Simulation summary

| Compound | Symmetry | Functional | Remark | Result | experimental value |
|---|---|---|---|---|---|
| V2CuAu | P4mm | r2SCAN | metallic, and in good metals electrons carry most of the heat | PBEsol Wiedemann-Franz electronic thermal conductivity κ$_{el}$ at 300 K 11 W/m·K; K/G 2.21; P-wave velocity V$_P$ 4.70 km/s; shear sound velocity 2.49 km/s; mean sound velocity v$_m$ 2.79 km/s; Debye temperature T$_D$ 341 K; theoretical minimum κ$_L$ 0.91 W/m·K | - |
| RbMnF$_4$ | P2$_1$/c | r²SCAN+U | - | cell volume per atom 15.3 Å^3/atom | volume = 15.33 Å³/atom (293 K, diffraction) |
| AuAlTe$_2$ | Pccm | r²SCAN+rVV10 | - | elastic shear modulus 11.5 GPa; elastic modulus 28.9 GPa; transverse contraction ratio 0.26; crystallographic density D$_x$ 6.42 g/cm³; bulk modulus under hydrostatic loading 15.9 GPa; elastic anisotropy (universal index) 3.2 | - |
| ZnAl$_2$Se$_4$ | I$\bar{4}$2m | r2SCAN | - | occupation n_3d per Zn atom 10; centroid of the occupied Zn 3d PDOS (E$_{VBM}$ = 0) -6.30 eV; occupation n_3p per Al atom 1.6; occupation n_4p per Se atom 4.7; centroid of the occupied Se 4p PDOS (E$_{VBM}$ = 0) -2.31 eV | - |
| Cs$_2$TlCd$_2$F$_7$ | I4/mmm | r2SCAN | - | calculated bandgap 4.77 eV | - |
| As$_2$Se$_2$S | R$\bar{3}$m | r²SCAN+rVV10 | - | centroid of the occupied S 3p PDOS (E$_{VBM}$ = 0) -3.35 eV | - |
| Y2Rh5Al2Sn | P4/mbm | r2SCAN | - | occupation n_5s per Sn atom 1.3; Sn 5s-band center vs. E$_F$ (occupied states) -8.20 eV; occupation n_5p per Sn atom 2.6; Sn 5p-band center vs. E$_F$ (occupied states) -3.49 eV | - |
| La$_3$NiSiS$_7$ | P1 | r2SCAN | - | hole eff. mass (4° from c) 13 mₑ | - |